First-principles data

rVV10 run on V2TiMoS8 (Pmm2) finished: average DOS within approximately ±0.4 eV of the Fermi level = 0.520 states/eV per atom, DOS spin polarization near EF = 21.54 %, shear modulus (VRH average) = 25.27 GPa, E_VRH = 65.33 GPa, maximum local spin moment = 0.780 μ_B, ν (Hill average) = 0.293
N12 run on IrGa4Al (I4/mcm), -1.2% biaxial strain in the (001) plane finished: average DOS within approximately ±0.4 eV of the Fermi level = 0.365 states/eV per atom, E(ε) − E(0) = 3.217 meV atom⁻¹, mean in-plane stress σ∥ (positive = tensile) = -2.588 GPa
r2SCAN run on Ba3Sr3Ir3Al2Ga (Cm), -0.8% uniaxial strain along [010] finished: average DOS within approximately ±0.4 eV of the Fermi level = 0.764 states/eV per atom, E(ε) − E(0) = 0.329 meV atom⁻¹, uniaxial stress (+ tensile, − compressive) = -0.350 GPa
r2SCAN run on Nb3WFe2 (P4/mmm), spins alternating (100) planes finished: average DOS within approximately ±0.4 eV of the Fermi level = 0.910 states/eV per atom, maximum local spin moment = 1.842 μ_B, E − EFM (reference started ferromagnetic) = 73.17 meV per Fe atom
LDA run on TaSn3SSe7 (P3m1) finished: average DOS within approximately ±0.4 eV of the Fermi level = 0.225 states/eV per atom
HSE06 run on Fe6Al2SnPb3 (Imm2), at 9 GPa finished: average DOS within approximately ±0.4 eV of the Fermi level = 0.328 states/eV per atom, DOS spin polarization near EF = -3.75 %, maximum local spin moment = 2.845 μ_B
WC run on LiMgSc8Au2Zn4 (P2/m) finished: average DOS within approximately ±0.4 eV of the Fermi level = 0.919 states/eV per atom
r2SCAN+SOC run on VTaS4 (Pnc2) finished: average DOS within approximately ±0.4 eV of the Fermi level = 0.646 states/eV per atom
PBEsol run on ScTaRu (Pmmm), on the lattice of HfScRu finished: average DOS within approximately ±0.4 eV of the Fermi level = 0.812 states/eV per atom
r2SCAN run on Co (Fm-3m), spins up-up-down-down finished: average DOS within approximately ±0.4 eV of the Fermi level = 1.511 states/eV per atom, maximum local spin moment = 1.668 μ_B [measured: Co (cubic close-packed (fcc), nanocrystalline, Fm-3m): ordered moment = 1.8 μB (film, 21.6 nm, for Co, 300 K, SQUID magnetometry)]
LDA run on Mn2Pd3 (I4/mmm), spins 120° spiral finished: average DOS within approximately ±0.4 eV of the Fermi level = 0.561 states/eV per atom, maximum local spin moment = 3.667 μ_B, ΔE vs. the calculation with initially parallel spins = -76.34 meV per Mn atom [measured: Mn2Pd3 (phase not stated): ordered moment = 4.1 μB (for Mn, neutron diffraction)]
BEEF-vdW run on Nb2Sn3Ge (Fdd2), +2.4% uniaxial strain along [001] finished: average DOS within approximately ±0.4 eV of the Fermi level = 0.538 states/eV per atom
PBEsol run on Mn2Ga5 (P4/mbm), +1.2% biaxial strain in the (110) plane finished: average DOS within approximately ±0.4 eV of the Fermi level = 0.461 states/eV per atom, DOS spin polarization near EF = -19.88 %, maximum local spin moment = 2.220 μ_B, mean in-plane stress σ∥ (positive = tensile) = 3.084 GPa [measured: unstrained Mn2Ga5 (P4/mbm): ordered moment = 1.777 μB (for Mn, neutron diffraction)]
vdW-DF-cx run on Cu2InSeS2 (Cc) finished: average DOS within approximately ±0.4 eV of the Fermi level = 0.468 states/eV per atom
r2SCAN run on TiCr2Co9 (P4/mmm) finished: average DOS within approximately ±0.4 eV of the Fermi level = 1.036 states/eV per atom, shear modulus (VRH average) = 166.0 GPa, E_VRH = 413.9 GPa, C11 = 431.8 GPa, C12 = 192.9 GPa, C13 = 193.8 GPa
PBEsol run on YMo4Cu3O12 (Im-3) finished: average DOS within approximately ±0.4 eV of the Fermi level = 0.528 states/eV per atom, shear modulus (VRH average) = 65.90 GPa, E_VRH = 180.4 GPa, C11 = 416.0 GPa, C12 = 136.4 GPa, C44 = 37.70 GPa
r2SCAN+D3(BJ) run on Ta3MoSe8 (Imm2), +0.5% uniaxial strain along [100] finished: average DOS within approximately ±0.4 eV of the Fermi level = 0.558 states/eV per atom, E(ε) − E(0) = 0.236 meV atom⁻¹, uniaxial stress (+ tensile, − compressive) = 0.753 GPa
PBEsol run on Nb6MoRu (Fmmm) finished: average DOS within approximately ±0.4 eV of the Fermi level = 0.710 states/eV per atom
r2SCAN run on HfTi2Zn2Al2 (Cm), Cm order with 50% unlike pairs finished: average DOS within approximately ±0.4 eV of the Fermi level = 0.685 states/eV per atom, relative energy vs. Cmmm ordering = 2.216 meV atom⁻¹
r2SCAN+rVV10 run on Ta2MnPd9 (I4/mmm), +1.2% uniaxial strain along [100] (remark: not the ground state) finished: average DOS within approximately ±0.4 eV of the Fermi level = 0.494 states/eV per atom, DOS spin polarization near EF = 6.80 %, maximum local spin moment = 4.428 μ_B
PBEsol run on VMn3Pd12 (P4/mmm) finished: average DOS within approximately ±0.4 eV of the Fermi level = 0.930 states/eV per atom, DOS spin polarization near EF = 12.71 %, maximum local spin moment = 3.852 μ_B
r2SCAN+SOC run on Ti10Zn8GaGe (I4/mmm) finished: average DOS within approximately ±0.4 eV of the Fermi level = 0.896 states/eV per atom
r2SCAN run on σ-Ta2Al, +1.2% biaxial strain in the (001) plane finished: average DOS within approximately ±0.4 eV of the Fermi level = 0.588 states/eV per atom, E(ε) − E(0) = 5.384 meV atom⁻¹, mean in-plane stress σ∥ (positive = tensile) = 4.257 GPa
PBEsol run on CdAuGa (Pnma) finished: average DOS within approximately ±0.4 eV of the Fermi level = 0.298 states/eV per atom